Calculated properties

[PET-OMAD-S (machine-learned potential)] Zn4S3O (P-43m): transverse elastic wave velocity in the polycrystal = 2.749 km/s, elastic Debye temperature θ_D = 356.1 K
[GGA-PBE] KYSe2 (R-3m): theoretical min. direct gap = 2.678 eV
[GGA-PBEsol] HfNbC2 (P4/mmm): elastic Debye temperature θ_D = 648.5 K
[GGA-PBEsol] CdTe, at 1.5 GPa: G_Hill = 13.42 GPa, modulus of elasticity (Hill average) = 36.86 GPa, C11 = 58.92 GPa, C12 = 43.16 GPa, C44 = 19.18 GPa; vs observed: CdTe (F-43m): Young's modulus = 38.1 GPa (literature aggregate value); CdTe (F-43m) at ambient pressure: shear modulus = 14.2 GPa, C12 = 36.8 GPa (298 K), C44 = 20.2 GPa (300 K); CdTe (cubic, F-43m) at ambient pressure: C11 = 53.3 GPa (single crystal, 300 K, ultrasonic or resonance frequency)
[GGA-PBEsol] KO3Cl phase II (R3m): m_h* (harmonic average over directions) = 2.660 m₀
[PET-OMat-S (machine-learned potential)] Ru2GeSi (P4/mmm) (remark: without LO-TO splitting): highest Γ-point phonon frequency = 399 1/cm
[GGA-PBEsol] L10 PtZn (P4/mmm), at 5 GPa: elastic Debye temperature θ_D = 317.1 K
[GGA-PBEsol] B2 CuSc (Pm-3m): C44 = 53.88 GPa, Hill-averaged Poisson ratio = 0.306, polycrystalline longitudinal sound velocity = 5.420 km/s, transverse elastic wave velocity in the polycrystal = 2.866 km/s, elastic Debye temperature θ_D = 375.3 K
[GGA-PBEsol] L10 TiAl, SL with (m, n) = (1, 1) (remark: doubtful): phonon-induced electrical resistivity in the c direction at room temperature = 30.85 micro-ohm cm, electron-phonon coupling parameter = 0.434; vs observed: TiAl (phase not stated): resistivity = 48.5 μΩ cm (fused sample)
[WC] SrAl2Ge2 (P-3m1), keeping the SrAl2Si2 lattice: theoretical bandgap energy = 0.0 eV
[r²SCAN] Sc3AlN (Pm-3m): ρ(300 K) = 23 micro-ohm cm; vs observed: Sc3AlN (Pm-3m): resistivity = 41.2 μΩ cm (single crystal, film, 295 K)
[r²SCAN] beta-MoB2 (R-3m): out-of-plane (c-axis) ρλ product = 6.746 10⁻¹⁶ Ω m²
[GGA-PBEsol] SnSiO4 (I-4), -2.4% uniaxial strain along [001]: cell volume per atom = 18 Å3/atom
[GGA-PBEsol] LiNO3 (R-3c): D_calc = 2.424 g/cm^3, mean distance to the closest neighbouring atom = 1.435 Å, a-axis lattice constant = 4.688 Å, unit-cell parameter c = 14.89 Å, average distance from Li to its 6 nearest neighbors = 2.132 Å; vs observed: density = 2.38 g/cm³ (298 K), a = 4.692, c = 15.215 Å (single crystal, single-crystal X-ray diffraction)
[GW (G0W0@PBE)] TiSiC2 (P-4m2), -3% biaxial strain in the (110) plane: theoretical min. direct gap = 0.724 eV
[PBEsol on HSE06 bands + spin-orbit coupling] GaAlPSb (Pmm2), -3.6% uniaxial deformation along [010]: direction-averaged μ_e at room temperature = 1590 cm² V⁻¹ s⁻¹, μ_n (∥ stress, 300 K) = 1064 cm² V⁻¹ s⁻¹, average electron mobility perpendicular to the stress at room temperature = 1853 cm² V⁻¹ s⁻¹, μ_p at room temperature (isotropic average) = 620.6 cm² V⁻¹ s⁻¹, hole mobility parallel to the applied stress at room temperature = 1298 cm² V⁻¹ s⁻¹
[LDA] beta-SrCN2: m_h* (harmonic average over directions) = 0.830 m₀
[PET-OMat-S (machine-learned potential)] GaAl2As2Sb (I-4m2): C44 = 42.52 GPa, Hill-averaged Poisson ratio = 0.254, calculated Vickers hardness (empirical relation) = 5.065 GPa, polycrystalline longitudinal sound velocity = 4.896 km/s, transverse elastic wave velocity in the polycrystal = 2.812 km/s, elastic Debye temperature θ_D = 314.7 K
[GGA-PBEsol] Ga4Sb3P (P-43m): D_calc = 5.343 g/cm^3, mean distance to the closest neighbouring atom = 2.502 Å, a-axis lattice constant = 5.942 Å, average distance from Sb to its 4 nearest neighbors = 2.625 Å, average distance from P to its 4 nearest neighbors = 2.427 Å
[MS2] rock-salt CaSe (Fm-3m), at 2 GPa: cell volume per atom = 25 Å3/atom
[GGA-PBEsol] ZrNb2B6 (R-3m): cell volume per atom = 9 Å3/atom
[GGA-PBE] PdTe2 (P-3m1), at 2 GPa: theoretical bandgap energy = 0.0 eV; vs observed: PdTe2 (P-3m1) at ambient pressure: band gap = 0 eV (a metal, no gap)
[PET-OMAD-S (machine-learned potential)] Mg4Ag3AuSb4 (P-43m): incompressibility = 64 GPa
[GGA-PBE] rock-salt NaBr (Fm-3m): cell volume per atom = 27 Å3/atom; vs observed: volume = 26.65 Å³/atom (305 K, diffraction)